DFT results

When the point defect In_Ge (next to 2 Ni, 2 Pt and 6 Ti) in orthorhombic Ti3Pt2NiGe3 (#44) (1 in 12) is calculated with HSE06 (remark: doubtful: it includes the strain energy of another functional's geometry), the energy of substitution is 1.77 eV.
When rhombohedral SrMg2Rh(11-20) surface (#160) (4.6 Å film) is calculated with r2SCAN, the specific surface energy is 0.61 J/m².
We ran PBEsol+DMFT on MnGa2S2Se2 (P1) and found that its max. long-lived d moment (PM state) is 4.798 μ_B and its max. d-shell μ_inst is 4.819 μ_B.
When a neutral Ag interstitial in LiCa2AgCl6 (R3) (30-atom cell) is calculated with PBEsol+SOC (remark: doubtful), the total magnetic moment per cell is 0.126 μ_B and the largest local magnetic moment (spin contribution) is 0.031 μ_B.
We ran r2SCAN on the point defect Hg_Al in monoclinic In5AlP4As2 (#6) (1 in 4) and found that its energy of substitution is 2.29 eV.
When triclinic CuAg3Cd2Ge2S2Te6 (#1) is calculated with PBEsol, the volume per atom is 27.8 Å3/atom.
We ran r2SCAN+D3(BJ) on a sheet of rhombohedral ordered GaSe0.5S0.5 (#160) (2 layers) (remark: doubtful) and found that its electron affinity is 3.55 eV.
We ran PBEsol on Sc4Ni3PtSe14 (R-3m) and found that its formation energy is -0.84 eV atom⁻¹.
When MgZn4S3Te2 (R3m) is calculated with LDA (remark: doubtful: the gap is so narrow that the bands may be inverted), the harmonic mean of the directional hole effective masses is 0.318 m_0.
When orthorhombic CaLa2Zn(001) surface (#71) (6.1 Å film) is calculated with N12, the specific surface energy is 1.00 J/m².
We ran optB88-vdW on tetragonal ZrCuAl2 (#123) and found that its mean density of states in a window of roughly ±0.4 eV centred on EF is 0.412 states/eV per atom.
When rhombohedral PtNi3(10-10) surface (#166) (4.5 Å film) is calculated with HISS, the theoretical band gap Eg is 0.00 eV.
We ran PBEsol on monoclinic PdNiSb4 (#14) and found that its volume per atom is 21.2 Å3/atom.
When trigonal SrIrCoO6(11-20) surface (#149) (5.1 Å film) is calculated with r2SCAN (remark: doubtful), the theoretical band gap Eg is 0.63 eV.
We ran r2SCAN on monoclinic Ag3TeS3(001) surface (#11) (8.1 Å film) and found that its workfunction is 5.10 eV.
We ran HISS+SOC on a (100) film of Ni2InSn2 (about 9 Å thick ({100} on the underlying tetragonal axes), with Bi for the outermost Sn) and found that its workfunction is 4.25 eV.
We ran MACE-MPA-0+D3(BJ) (machine-learned potential) on rhombohedral BaPb2Sc4O9 (#166) and found that its volume per atom is 14.2 Å3/atom.
We ran HSE06 on tetragonal Rb2CuF5 (#123) and found that its theoretical width of the largest electronic gap close to EF is 4.170 eV, its theoretical occupied-unoccupied gap is 3.515 eV and its largest local magnetic moment (spin contribution) is 1.185 μ_B.
When tetragonal Pd5Cu2Sb(100) surface (#139) (6.1 Å film) is calculated with r2SCAN+SOC, the workfunction is 4.70 eV.
We ran r2SCAN on tetragonal Nb3Al2(100) surface (#127) (7.0 Å film) and found that its workfunction is 4.18 eV.
We ran r2SCAN on triclinic MgCu2Zn10 (#2) and found that its mean density of states in a window of roughly ±0.4 eV centred on EF is 0.264 states/eV per atom.
Experimentally, Ag2HgI4 (I-4) has a band gap of 2.45 eV (nanostructure, diffuse reflectance). When the point defect Hg_Ag⁰ (site 1 of 2) in tetragonal Ag2HgI4 (35-atom cell) is calculated with RS-DDH, the theoretical width of the largest electronic gap close to EF is 1.072 eV, the theoretical occupied-unoccupied gap is 0.841 eV, the total magnetic moment per cell is 1 μ_B and the largest local magnetic moment (spin contribution) is 0.278 μ_B.
We ran LDA on the point defect O_i⁰ in monoclinic In5AlP5As (#8) (36-atom cell, from the pure elements) and found that its formation energy E_f is -2.59 eV.
We ran PBEsol on the point defect Zr_In⁰ in hexagonal Zr3InN2 (#194) (36-atom cell) and found that its mean density of states in a window of roughly ±0.4 eV centred on EF is 0.489 states/eV per atom.